Computed values

CdMnSb2 (P4/nmm) | PET-OMat-S (machine-learned potential) | volume 23.2 Å³/atom
Pb$_{4}$Se$_{3}$Te (Imm2) | DFT-LDA | density 7.050 g/cm³ | mean distance to the nearest neighbour 2.933 Å | lattice constant a 4.754 Å | lattice constant b 12.33 Å | lattice constant c 9.592 Å | mean distance from the Pb site to its 4 nearest neighbours 2.997 Å
AlAg (C2/m), (100)-plane biaxial strain: +1% | EAM (force field) | volume 16.9 Å³/atom; vs measured: unstrained AlAg (R-3m): volume = 17.18 Å³/atom (diffraction)
IrPtSi2 (Pmn21), on the lattice of IrNiSi2 | LAK | density of states at the Fermi level 0.114 states/eV per atom
B$_{3}$Al$_{2}$P$_{3}$As$_{2}$ (Imm2) | PET-MAD-S 1.6 (machine-learned potential) | lowest optical phonon at the zone centre (negative if imaginary) 92.79 cm⁻¹
ScAlN$_{2}$ (P$\bar{6}$m2) | DFT (PBE) | mean electronic relative permittivity 6.115
Hf2ZrTiO8 (Amm2) | DFT (PBEsol) | lattice constant a 3.523 Å | lattice constant b 7.032 Å | lattice constant c 10.29 Å | density 8.129 g/cm³ | mean distance to the nearest neighbour 2.001 Å
In$_{4}$P$_{3}$As (Pmm2) | DFT-LDA | lattice constant a 4.163 Å | lattice constant b 8.328 Å | lattice constant c 5.872 Å | density 5.115 g/cm³ | mean distance to the nearest neighbour 2.536 Å
PtPdTe$_{4}$ (P2/m), (001)-plane biaxial strain: +1% | DFT (PBEsol) | density of states within about 0.2 eV of the Fermi level 0.449 states/eV per atom | energy relative to the unstrained cell 1.681 meV/atom | mean in-plane stress, positive in tension 1.117 GPa
CuGaBSe4 (I-4) | MACE-MPA-0 (machine-learned potential) | shear modulus (Hill average) 21.02 GPa | Young's modulus (Hill average) 54.14 GPa | elastic constant C11 66.75 GPa | elastic constant C12 43.61 GPa | elastic constant C13 29.44 GPa | elastic constant C33 52.18 GPa
TaNbSb$_{2}$O$_{10}$ (Pm) | DFT (PBEsol) | mean electron effective mass 0.44 m_e
Ba2MnCoO6 (P4/mmm) | DFT (PBE) | formation energy -1.87 eV/atom
In$_{2}$AsSb (P4mm), Pmm2 starting configuration | r2SCAN meta-GGA | density 6.655 g/cm³ | mean distance to the nearest neighbour 2.810 Å | lattice constant a 5.741 Å | lattice constant c 12.91 Å | shortest distance from In to another atom 2.871 Å
PtCo$_{3}$SiS$_{2}$ (R$\bar{3}$m), under 10 GPa | DFT (PBEsol) | volume 12.3 Å³/atom
CsBiF4 (R-3m) | rev-vdW-DF2 | calculated smallest direct gap 4.609 eV
layered hexagonal AlN, relaxed from P63/mmc | DFT (PBE) | volume 9.9 Å³/atom; vs measured: AlN (P63mc): volume = 10.43 Å³/atom (diffraction)
Ti$_{4}$Ru$_{5}$Ni (P4/mmm) | DFT (PBEsol) | lattice constant a 3.053 Å | lattice constant c 14.74 Å | density 9.129 g/cm³ | mean distance to the nearest neighbour 2.594 Å | shortest distance from Ru to its first shell of neighbours 2.546 Å | longest distance from Ru to its first shell of neighbours 3.053 Å
Cs₂PdI₆ (I4/mmm), +0.5% biaxial strain in the (001) plane | DFT (PBEsol) | volume 39.5 Å³/atom
Ge$_{4}$C (I$\bar{4}$m2) | DFT (PBEsol) | lowest optical phonon at the zone centre (negative if imaginary) 57.74 cm⁻¹
La$_{2}$NiSiO$_{6}$ (P$\bar{1}$) | PW91 (remark: doubtful: it includes the strain energy of another functional's geometry) | formation energy -2.76 eV/atom
HfNbSi$_{2}$ (Pmc2$_{1}$) | PET-OMAD-S (machine-learned potential) (remark: without LO-TO splitting) | highest zone-center phonon frequency 419 cm-1
MnSe (R$\bar{3}$m), (0001)-plane biaxial strain: -1% | DFT (PBE) | volume 19.4 Å³/atom; vs measured: unstrained MnSe (P63mc): volume = 24.70 Å³/atom (diffraction)
MgZnO$_{2}$ (P3m1), (0001)-plane biaxial strain: -2.25% | DFT (PBEsol) | energy relative to the unstrained cell 8.224 meV/atom | mean in-plane stress, positive in tension -4.909 GPa
Ga$_{2}$AlAs$_{3}$ (P$\bar{4}$m2), (110)-plane biaxial strain: +3% | PET-MAD-S 1.6 (machine-learned potential) | volume 23.6 Å³/atom
SnGe$_{3}$Se$_{4}$, isolated sheet, ε$_{biax}$ = -1.6% in plane | rSCAN (remark: doubtful: it relaxed to a cell whose proportions differ from the given one's by over 8%) | hole mass (harmonic mean over directions) 0.264 m_e | energy relative to the unstrained cell 3.943 meV/atom | mean in-plane stress, positive in tension -0.843 N/m
NbTaW$_{2}$ (P4/mmm) | SevenNet-0 (machine-learned potential) | volume 17.1 Å³/atom
CO$_{2}$ (P6$_{2}$22) | r2SCAN meta-GGA | lattice constant a 4.246 Å | lattice constant c 4.623 Å | density 3.036 g/cm³ | mean distance to the nearest neighbour 1.384 Å | shortest distance from C to its first shell of neighbours 1.384 Å | longest distance from C to its first shell of neighbours 1.384 Å; vs measured: CO2 (cubic, Pa-3): density = 1.56 g/cm³ (194 K)
TiSiC$_{2}$ (P3m1) | r²SCAN0 | calculated band gap 2.76 eV
AuAsSSe (R3m), under 3 GPa | vdW-DF-cx (remark: doubtful: the gap is so narrow that the bands may be inverted) | hole mass (harmonic mean over directions) 0.522 m_e
L10 PtPd (P4/mmm) | EAM (force field) | volume 14.7 Å³/atom
Ga$_{3}$SbN$_{4}$ (Cm) | GFN1-xTB (tight binding) | volume 13.2 Å³/atom
ZrHfO$_{4}$ (P4/mmm), using the ZrTiO$_{4}$ cell parameters | DFT (PBEsol) | mean distance to the nearest neighbour 2.133 Å | mean distance from the Hf site to its 8 nearest neighbours 2.131 Å